Simulation summary

## AsP in R3m, (11-20) surface, 5.4 Å film
DFT-PBEsol results
ionization energy: 5.0 eV

## alpha-quartz germanium dioxide
HSE06@PBE results
calculated widest gap near the Fermi level: 5.292 eV
calculated gap between filled and empty levels: 5.292 eV
experiment: band gap = 6.6 eV (hexagonal, quartz type)

## beta-tungsten disilicide
WC results
calculated band gap: 0.0 eV
experiment: WSi2 (hexagonal, P6222): band gap = 0.4 eV (film, resistivity vs temperature)

## antiferrodistortive strontium titanate
SevenNet-0+D3(BJ) (machine-learned potential) results
volume: 12 Å³/atom
experiment: volume = 11.84 Å³/atom (diffraction)

## Sn3Si5 in R3m, Sb substituting for Sn (site 1 of 3), under +1.6% of biaxial strain in the (0001) plane, 16.7% Sb
DFT (r2SCAN) results
density of states within about 0.4 eV of the Fermi level: 0.192 states/eV per atom

## Al3 S1 Se2, 2D slab
DFT (r2SCAN) results
energy of formation: -0.9 eV/atom

## (112̄0)-oriented trigonal As1 In2 N1 surface in P3m1, slab thickness = 7.9 Å
PET-OMAD-S (machine-learned potential) results
surface energy: 0.3 J/m2

## zincblende gallium nitride in F4̄3m
DFT (r2SCAN) results
shear modulus (Hill average): 112.7 GPa
Young's modulus (Hill average): 283.8 GPa
elastic constant C11: 284.5 GPa
elastic constant C12: 152.8 GPa
elastic constant C44: 161.4 GPa
Poisson's ratio (Hill average): 0.260
experiment: C11 = 285 GPa (4.7 K, picosecond acoustics); GaN (F-43m): Young's modulus = 293 GPa (film, Berkovich nanoindentation), C12 = 149 GPa (film, 515 nm, 295 K, surface Brillouin scattering), C44 = 157.7 GPa (film, 515 nm, 295 K, surface Brillouin scattering); GaN (P63mc): Poisson's ratio = 0.183 (298 K); GaN (wurtzite, P63mc): shear modulus = 121 GPa (single crystal, indentation)

## tetragonal Be6 Co2 Fe1 Mn1 Zn6 in I4̄2m
DFT (LDA) results
net moment: 0.2 μB/atom

## (100)-oriented orthorhombic Hf1 O4 Sn1 surface in Cmmm, slab thickness = 13.4 Å
DFT-PBE results
electron affinity: 6.3 eV

## monoclinic ordered ZnSi₀.₅Ge₀.₅N₂ in P2₁
PBE+D3(BJ) results
remark: doubtful: it includes the strain energy of another functional's geometry
energy of mixing from ZnGeN2 and ZnSiN2 in the P21/c structure: 3.080 meV/atom

## (010)-oriented orthorhombic O4 Ta1 V1 surface in Cmmm, slab thickness = 6.7 Å
DFT-PBEsol results
net moment: 0.3 μB/atom

## orthorhombic ordered InP₀.₇₅As₀.₂₅ in I2₁2₁2₁
HSEsol results
calculated band gap: 0.8 eV

## CuAl2S4, Ge substituting for Al (4-fold site) in a sheet, 1 in 8
AM05 results
density of states within about 0.4 eV of the Fermi level: 0.362 states/eV per atom

## trigonal Al1 As1 Ga2 N2 in P3m1, neutral As vacancy, 24 atoms per supercell
DFT (LDA) results
density of states within about 0.4 eV of the Fermi level: 0.208 states/eV per atom

## (010)-oriented orthorhombic N1 O2 Sr1 Ta1 surface in Pmc2₁, slab thickness = 11.5 Å
MACE-MPA-0 (machine-learned potential) results
surface energy: 1.4 J/m2

## (110)-oriented tetragonal ordered Hf₁.₅Ti₀.₅CN surface in P4mm, slab thickness = 9.1 Å
DFT (r2SCAN) results
calculated band gap: 0.0 eV

## (110)-oriented rocksalt potassium hydride surface, slab thickness = 11.9 Å
DFT-PBEsol results
calculated band gap: 2.6 eV

## cubic Ir1 Nb1 Ta2 in Fm3̄m, substitutional Pd on the Ir site, Pd doping level: 25%
DFT (r2SCAN) results
lattice constant a: 6.453 Å
mean distance from the doped site to its 8 nearest neighbours: 2.813 Å
change in volume per atom: 0.514 %

## rhombohedral C2 Ta1 V1 in R3̄m, neutral Ta vacancy, 28-atom cell, μi = μi(pure element)
PET-OMat-S (machine-learned potential) results
defect formation energy: 3.8 eV

## Zn2SSe in P-4m2, neutral Zn vacancy, 32-atom cell, from the pure elements
DFT (LDA) results
remark: doubtful: it includes the strain energy of another functional's geometry
defect formation energy: 3.6 eV

## (112̄0)-oriented rhombohedral ordered Al₀.₅In₀.₅N surface in R3m, slab thickness = 9.9 Å
HSE06@PBE results
ionization energy: 6.0 eV

## (101̄0)-oriented hexagonal sodium antimonide surface, slab thickness = 4.6 Å
DFT-PBE results
ionization energy: 2.8 eV
experiment: Na3Sb (P63/mmc): ionisation energy = 3.1 eV (film, photoelectric threshold energy, photoemission threshold)

## TiRuO4 in Cmmm, N substituting for O (next to 2 Ru and 1 Ti), 12.5% N
DFT-PBEsol results
density of states within about 0.4 eV of the Fermi level: 0.323 states/eV per atom